Computed values

trigonal Ag1 F6 Ir1 Ni1 (P-31c, No. 163) by r2SCAN+U (remark: without LO-TO splitting) => highest Γ-point phonon frequency 528 cm-1
orthorhombic Ba2 Ge1 (Pnma, No. 62) by r²SCAN (remark: without LO-TO splitting) => highest Γ-point phonon frequency 134 cm-1
trigonal Cd3 S1 Te2 (P3m1, No. 156) by r2SCAN+rVV10 (remark: without LO-TO splitting) => highest Γ-point phonon frequency 267 cm-1
CoTa2O6 (P42/mnm) by r2SCAN+U (remark: without LO-TO splitting) => highest Γ-point phonon frequency 888 cm-1
6H-CdI2 (P-3m1, No. 164) by r2SCAN+rVV10 (remark: without LO-TO splitting) => highest Γ-point phonon frequency 150 cm-1
MoO3-II (P21/m, No. 11) by r2SCAN+rVV10 (remark: without LO-TO splitting) => highest Γ-point phonon frequency 1047 cm-1; vs experimental value: MoO3 (orthorhombic alpha, Pnma): highest zone-centre phonon 994 cm⁻¹ (powder, micro-Raman)
elpasolite Cs2LiYCl6 (Fm-3m, No. 225) by r2SCAN+rVV10 (remark: without LO-TO splitting) => highest Γ-point phonon frequency 290 cm-1
tetragonal Be1 Sb2 Si1 (I-42d, No. 122) by r2SCAN+rVV10 (remark: without LO-TO splitting) => highest Γ-point phonon frequency 508 cm-1
SrNiF5 (C2/c) by r2SCAN+U (remark: has imaginary modes; without LO-TO splitting) => highest Γ-point phonon frequency 659 cm-1
monoclinic Cr1 Mo1 O6 Sr2 (C2/m, No. 12) by r2SCAN+U (remark: without LO-TO splitting) => highest Γ-point phonon frequency 823 cm-1
BaGe(SO4)2 (R-3m) by r²SCAN (remark: has imaginary modes; without LO-TO splitting) => highest Γ-point phonon frequency 1180 cm-1
La3BeScS7 (P63) by r²SCAN (remark: without LO-TO splitting) => highest Γ-point phonon frequency 501 cm-1
C5H9ErN2O8 (C2221) by r2SCAN+rVV10 (remark: without LO-TO splitting) => highest Γ-point phonon frequency 3459 cm-1
CaWON2 (P1) by r²SCAN (remark: without LO-TO splitting) => highest Γ-point phonon frequency 1067 cm-1
stannite Cu2CdGeSe4 (I-42m) by r²SCAN (remark: without LO-TO splitting) => highest Γ-point phonon frequency 264 cm-1; vs experimental value: Cu2CdGeSe4 (Pmn21): highest zone-centre phonon 277 cm⁻¹ (powder, 295 K, micro-Raman)
tetragonal Ba1 Bi1 F6 (P42/mcm, No. 132) by r²SCAN (remark: has imaginary modes; without LO-TO splitting) => highest Γ-point phonon frequency 500 cm-1